DFT results

crystal, space group, functional, volume [Å³/atom], experimental value
Sr3PdGa5, "P-62m, #189", DFT-r2SCAN, 25.5, -
TiCrC2, "P63/mmc, #194", DFT-r2SCAN, 9.1, -
RbN3, P4/mmm, r2SCAN+rVV10, 19.0, -
Bi2Po2Te, "P-3m1, #164", rev-vdW-DF2, 37.1, -
ZnGaBS4, I-4, DFT-HSE06, 18.1, -
In2(BF4)F, "P-1, #2", DFT-r2SCAN, 16.9, -
SrBeBiH, P3m1, r2SCAN+rVV10, 19.9, -
LiAlSiO4, I-4, DFT-HSE06, 11.6, LiAlSiO4 (Pna21): volume = 11.54 Å³/atom (diffraction)
Ba2B3S6F, "P-6c2, #188", DFT-HSE06, 27.9, -
Sn2As, P-3m1, r2SCAN+rVV10, 25.4, -
NaLi2BO3, "Imm2, #44", DFT-r2SCAN, 9.3, NaLi2BO3 (P21/c): volume = 9.78 Å³/atom (diffraction)
hexagonal cupric selenide, -, r2SCAN+rVV10, 19.6, volume = 19.31 Å³/atom (diffraction)
Tl5Se3, "I4/mcm, #140", DFT-r2SCAN, 28.7, -
alpha-disodium disilicate, -, r2SCAN+rVV10, 13.2, Na2Si2O5 (P21/c): volume = 12.80 Å³/atom (diffraction)
ordered Ga0.5Al0.5F2, "C2/c, #15", r2SCAN+rVV10, 12.2, -
GaSiSe3, "R-3, #148", HSE06+D3, 21.6, -
SrBeAsH, P3m1, DFT-HSE06, 16.2, -
HoScB4, "Immm, #71", DFT-r2SCAN, 11.0, -
dilithium nickel tetrafluoride, "I4/mmm, #139", DFT-r2SCAN, 9.7, -
MgZnGeTe3, P3m1, r2SCAN+rVV10, 29.9, -
Ti3O4F2, "P4/mmm, #123", DFT-PBEsol, 10.4, -
SrCu2O2, Fmmm, DFT-r2SCAN, 13.4, -
Li2ZnSe2, "P3m1, #156", DFT-r2SCAN, 19.1, -
YCBr, "C2/m, #12", DFT-r2SCAN, 22.3, -